cubic Ti3Ir (Fm-3m) was studied in r²SCAN (remark: not the ground state), where its bulk modulus equals 167 GPa.
Within MACE-MPA-0 (machine-learned potential), tetragonal MnAu4Cd3 (I4/mmm) is found to have a bulk modulus of 89 GPa.
monoclinic lutetium dicarbide (LuC2) (C2/m) was studied in PET-OMat-S (machine-learned potential), where its bulk modulus equals 112 GPa.
Within r²SCAN, Ti8Fe6CoIr (I4/mmm) (remark: doubtful) is found to have a bulk modulus of 134 GPa.
orthorhombic ScAl2BP4 (Imm2) was studied in MACE-MPA-0 (machine-learned potential), where its bulk modulus equals 65 GPa.
Within PBEsol, orthorhombic MnFePtCo (Imm2) is found to have a bulk modulus of 188 GPa.
orthorhombic Co7Ag (Fmm2) was studied in MACE-MPA-0 (machine-learned potential), where its bulk modulus equals 175 GPa.
Within r²SCAN, tetragonal Hf4MnPd3 (P4/mmm) is found to have a bulk modulus of 164 GPa.
Within MACE-MPA-0 (machine-learned potential), FePt7Si2 (I4/mmm) is found to have a bulk modulus of 215 GPa.
Measurements on InAs (F-43m) find a bulk modulus of 58 GPa. Within PBEsol, hexagonal indium arsenide (InAs) (P63/mmc) is found to have a bulk modulus of 70 GPa.
Within PBEsol, Na6PO5Br (F-43m) is found to have a bulk modulus of 43 GPa.
BaTeP2O8 (C2/m) was studied in MACE-MPA-0 (machine-learned potential), where its bulk modulus equals 57 GPa.
Within PBEsol, tetragonal Sr2RhH5 (I4mm) is found to have a bulk modulus of 44 GPa.
Within PET-OMat-S (machine-learned potential), orthorhombic TaWIrRh5 (Amm2) is found to have a bulk modulus of 274 GPa.
Within r²SCAN, HfNb2N (P4/nmm) is found to have a bulk modulus of 205 GPa.
trigonal BiGaSeO6 (P312) was studied in PBEsol, where its bulk modulus equals 152 GPa.
Within N12, hexagonal AuRhS2 (P63/mmc) is found to have a bulk modulus of 116 GPa.
Within rev-vdW-DF2, cubic AsS2 (Pa-3) is found to have a bulk modulus of 73 GPa.
Within MACE-MPA-0 (machine-learned potential), monoclinic Y2Ir6Al (C2/m) is found to have a bulk modulus of 165 GPa.
tetragonal Y4AlS3 (I4/mmm) (cell parameters taken from Y4InS3) was studied in PET-OMat-S (machine-learned potential), where its bulk modulus equals 61 GPa.
orthorhombic PbZn2O3 (Immm) was studied in r²SCAN, where its bulk modulus equals 139 GPa.
monoclinic ordered In0.375Al0.625P0.125As0.875 (Pm) was studied in MACE-MPA-0 (machine-learned potential), where its bulk modulus equals 69 GPa.
tetragonal Cs2CuAuCl6 (I4/mmm) was studied in GAM, where its bulk modulus equals 14 GPa.
orthorhombic Ta3Cr5 (Cmmm) was studied in PET-OMat-S (machine-learned potential), where its bulk modulus equals 210 GPa.
Within PET-MAD-S 1.6 (machine-learned potential), tetragonal Na2CdSiS4 (I-42m) is found to have a bulk modulus of 42 GPa.
Within MACE-MPA-0 (machine-learned potential), Mo2CrNiN (P4/mmm) is found to have a bulk modulus of 256 GPa.
In experiments on CuInS2 (chalcopyrite, I-42d), the bulk modulus is 71.1 GPa. CuAu-type copper indium sulfide was studied in PET-OMat-S (machine-learned potential), where its bulk modulus equals 65 GPa.
orthorhombic FePtNi4 (Cmmm) was studied in EAM (force field), where its bulk modulus equals 189 GPa.
Within SevenNet-0 (machine-learned potential), orthorhombic Sr4Al5Sn (Amm2) is found to have a bulk modulus of 32 GPa.
monoclinic magnesium tin nitride (MgSnN2) (Cm) was studied in r²SCAN, where its bulk modulus equals 133 GPa.
Within rVV10, SnPtSSe3 (Pm) is found to have a bulk modulus of 44 GPa.
Within PBEsol, tetragonal NbMnPd6 (P4/mmm) (under 10 GPa) is found to have a bulk modulus of 251 GPa.